Benchmark for C6H5FN2O (P21/c)

Volume. Calculations give 9.69 Å³/atom with r2SCAN+rVV10. In the lab it is 10.53 Å³/atom (293 K, diffraction).